{"compound": "CdZnSi2As4", "space_group": "No. 82", "method": "r²SCAN", "modulus of elasticity in shear [GPa]": 41, "modulus of elasticity in tension [GPa]": 103}
{"compound": "Y5Al3C4 (yttrium aluminum carbide)", "space_group": "No. 127", "system": "face: (0 0 1), rich: C", "method": "r²SCAN", "γ_(001) (most stable termination, C-rich limit) [J/m²]": 1.42}
{"compound": "intermetallic NbCoRu (301)", "space_group": "No. 74", "method": "r²SCAN", "γ_surf [J/m²]": 2.59}
{"compound": "Ni2MnTe3 (nickel manganese telluride)", "space_group": "No. 194", "method": "rev-vdW-DF2", "cell volume per atom [A^3/atom]": 19.4}
{"compound": "intermetallic Cu8Zn3 (113)", "space_group": "No. 12", "method": "r²SCAN+rVV10", "γ_surf [J/m²]": 1.67}
{"compound": "Cu16Zn8Sn7WS32", "space_group": "No. 82", "method": "r²SCAN", "bulk modulus [GPa]": 78}
{"compound": "Mg23Zn8ReTe32 (magnesium zinc rhenium telluride)", "space_group": "No. 111", "method": "r²SCAN+rVV10", "formation energy per atom [eV atom⁻¹]": -0.80}
{"compound": "NaGe3P3", "space_group": "No. 26", "method": "HSE", "calculated energy gap [eV]": 1.80, "measured": "optical gap 2.06 eV (at an unstated temperature, by diffuse reflectance)"}
{"compound": "Ruddlesden-Popper strontium orthotitanate", "space_group": "No. 139", "system": "vanadium substitutional on Ti", "method": "the study of a defect in DD-RSH-CAM (with r²SCAN's lattice and size correction)", "donor ionisation energy EC − ED calculated with DD-RSH-CAM [eV]": 3.16}
{"compound": "Ag2HgSiTeSe3", "space_group": "Cm", "method": "r²SCAN", "electronic contribution to the dielectric constant from r2SCAN": 9.49}
{"compound": "olivine-type Mn2SiS4", "method": "r²SCAN", "density ρ [g/cm3]": 3.21, "formation energy with respect to competing phases [meV per atom]": -5, "cohesive energy of the solid [eV atom⁻¹]": 4.25, "measured": "Mn2SiS4 (phase not stated): density 3.157 g/cm³ (single crystal, orthorhombic, X-ray density)"}
{"compound": "Y16W7ReO48", "space_group": "P1", "method": "r²SCAN", "density ρ [g/cm3]": 6.50, "formation energy with respect to competing phases [meV per atom]": 17, "cohesive energy of the solid [eV atom⁻¹]": 6.95}
{"compound": "Ca2PbO4", "space_group": "Pbam", "method": "a calculation of effective masses (r²SCAN on HSE06's structure, without spin-orbit coupling)", "electron density-of-states effective mass [m_e]": 0.40, "hole DOS mass [m_e]": 2.74, "average hole effective mass [m_e]": 2.36, "minimum CB to CB+1 separation ΔE_min around the CBM [eV]": 1.10, "lightest principal electron mass [m_e]": 0.35, "maximum directional electron effective mass [m_e]": 0.46}
{"compound": "pyrite-type ruthenium diselenide (110)", "method": "r²SCAN+rVV10", "γ_surf [J/m²]": 1.63}
{"compound": "V3CAs", "space_group": "No. 63", "system": "neutral vacant C site (Va_C), C-rich", "method": "r²SCAN", "E_form [eV]": 1.42}
{"compound": "wurtzite magnesium telluride", "method": "HSE", "calculated Eg^dir [eV]": 3.30, "calculated band gap in the presence of spin-orbit coupling [eV]": 3.02, "density ρ [g/cm3]": 3.73, "formation energy with respect to competing phases [meV per atom]": -506, "measured": "band gap 3.49 eV (β, wurtzite, direct), density 3.85 g/cm³ (wurtzite)"}
{"compound": "Sb2TeS5 (110)", "space_group": "No. 63", "method": "r²SCAN+D4", "remark": "perhaps lowered by a distortion", "γ_surf [J/m²]": 0.12}
{"compound": "CrN2", "space_group": "P63/mmc", "system": "interstitial B", "method": "r²SCAN", "relaxation volume of one B interstitial [Å^3]": 12.6, "change in total magnetic moment of the cell on adding one B atom [μ_B]": 3}
{"compound": "AlI3Cl6 (101)", "space_group": "No. 15", "method": "r²SCAN+rVV10", "γ_surf [J/m²]": 0.18}
{"compound": "BaSr2PbF8 (barium strontium lead fluoride)", "space_group": "No. 139", "method": "r²SCAN", "density ρ [g/cm3]": 5.36, "formation energy with respect to competing phases [meV per atom]": 9, "cohesive energy of the solid [eV atom⁻¹]": 5.07}
{"compound": "Mg2TiN2 (magnesium titanium nitride)", "space_group": "No. 164", "method": "r²SCAN+rVV10", "density ρ [g/cm3]": 3.45, "formation energy with respect to competing phases [meV per atom]": 77, "cohesive energy of the solid [eV atom⁻¹]": 4.86, "DOS at EF [per eV per atom]": 0.32}
{"compound": "TlCu4S3", "space_group": "P4/mmm", "system": "(102) surface", "method": "r²SCAN", "γ_surf [J/m²]": 0.26}
{"compound": "intermetallic TiMo7 (101)", "space_group": "No. 123", "method": "r²SCAN", "γ_surf [J/m²]": 3.21}
{"compound": "Y4MgCdGe4 (yttrium magnesium cadmium germanide)", "space_group": "No. 127", "method": "r²SCAN", "modulus of elasticity in shear [GPa]": 58, "modulus of elasticity in tension [GPa]": 139}